First-principles data

With GGA-PBEsol, we obtain for an In₃P₂As(112̄0) slab [No. 156] (8.4 Å slab) an ionization energy of 5.1 eV. With GGA-PBE, we obtain for a wurtzite BN(101̄0) slab (11.0 Å slab) an ionization energy of 6.5 eV. Calculations on the (110) surface of zinc-blende SiGe [F-43m] (15.9 Å film, hydrogen-capped) with LDA yield an ionization energy of 4.6 eV. With LDA, we obtain for the (010) surface of Pb2ZrTiO6 [Amm2] (16.0 Å film) an ionization energy of 5.8 eV. Calculations on the (11-20) surface of CdZn4S5 [R3m] (5.8 Å film) with GGA-PBEsol yield an ionization energy of 6.1 eV. Calculations on a (110) film of AlN (approx. thickness 11 Å, In instead of the outermost Al) with PW91 yield an ionization energy of 4.5 eV. With GGA-PBE, we obtain for a SiO₂(010) slab [No. 9] (8.8 Å slab) an ionization energy of 6.6 eV. When SiO2 (amorphous) is measured, the ionisation energy is 9.4 eV. With GGA-PBEsol, we obtain for a Na₂MnCl₄(010) slab [No. 55] (5.9 Å slab) an ionization energy of 5.1 eV. With PBE+D3(BJ), we obtain for a sheet of BiSb₃Te₆ [No. 8] (layer number N = 1) an ionization energy of 5.0 eV. Calculations on a MgCdZn₂S₄(112̄0) slab [No. 156] (7.8 Å slab) with PBE+D3(BJ) yield an ionization energy of 6.2 eV. Calculations on a PbHfS₃(010) slab [No. 62] (3.8 Å slab) with HSE yield an ionization energy of 7.0 eV. With LDA, we obtain for a sheet of ordered Bi₂S₁.₅Se₁.₅ [No. 6] (2 layers thick) (remark: doubtful) an ionization energy of 5.6 eV. With rVV10, we obtain for a sheet of romarchite (SnO) (layer number N = 1) an ionization energy of 5.6 eV. Measurements on SnO (P4/nmm) find an ionisation energy of 4.65 eV (film, p-type, measured in air, photoelectron spectroscopy in air). Calculations on the (010) surface of GaAl2Sb3 [Imm2] (13.1 Å film) with GGA-PBEsol yield an ionization energy of 4.7 eV. With LDA, we obtain for a GaAl₃AsSb₃(112̄0) slab [No. 160] (8.6 Å slab) an ionization energy of 5.0 eV. Calculations on substitutional cadmium on the gallium site (Cd_Ga) in a sheet of ordered In₀.₅Ga₀.₅S (sublattice concentration 1/9) with GGA-PBEsol (remark: doubtful) yield an ionization energy of 6.2 eV. Calculations on a Cd₅HgSe₃Te₃(010) slab [No. 8] (6.7 Å slab) with r²SCAN yield an ionization energy of 5.5 eV. Calculations on an ordered PbS₀.₅Te₀.₅(112̄0) slab [No. 166] (4.4 Å slab) with WC yield an ionization energy of 4.8 eV. With HSE06@PBE, we obtain for neutral antisite sulfur on the selenium sublattice (S_Se) in a sheet of SnPbSSe (supercell of 36 atoms) (remark: doubtful) an ionization energy of 4.9 eV. Calculations on the (111) surface of C [Fd-3m] (10.3 Å film, hydrogen-capped) with LDA yield an ionization energy of 3.8 eV. With GGA-PBE, we obtain for a Fe₂SbAsS₂(010) slab [No. 7] (5.8 Å slab) (remark: doubtful) an ionization energy of 4.8 eV. With PBEsol+D3, we obtain for a sheet of Sb₂Se₃ [No. 62] (layer number N = 1) an ionization energy of 5.2 eV. When Sb2Se3 (orthorhombic, Pbnm setting, Pnma) is measured, the ionisation energy is 5.13 eV ((100) face, XPS valence band edge and secondary electron cut-off). With HSE06@PBE, we obtain for a phenacite-type Ge₃N₄(0001) slab (4.7 Å slab) an ionization energy of 6.9 eV. With PBE+D3(BJ), we obtain for a 2H-AlP(101̄0) slab (13.3 Å slab) an ionization energy of 5.5 eV. Calculations on a MgCd₂ZnS₂O₂(110) slab [No. 38] (8.7 Å slab) with GGA-PBEsol yield an ionization energy of 5.6 eV. With rSCAN, we obtain for the (110) surface of rock-salt PbSe [Fm-3m] (8.8 Å film) an ionization energy of 5.0 eV. With GGA-PBE, we obtain for a sheet of 2H-WTe₂ [No. 194] (layer number N = 1) an ionization energy of 4.8 eV. Calculations on an ordered Sn₀.₅Si₀.₅O₂(100) slab [No. 113] (6.8 Å slab) with PBE0@PBE yield an ionization energy of 9.4 eV. Calculations on a (110) film of InN (approx. thickness 11 Å, Ga instead of the outermost In) with GGA-PBEsol yield an ionization energy of 5.6 eV. With HSE06@PBE, we obtain for the (11-20) surface of InGaS3 [R3c] (9.5 Å film) an ionization energy of 7.2 eV. Calculations on a T2-MgAl₂C₂(101̄1) slab [No. 164] (7.9 Å slab) with r²SCAN yield an ionization energy of 3.6 eV. With r²SCAN, we obtain for a sheet of InAl₂Se₂S (remark: doubtful) an ionization energy of 6.0 eV.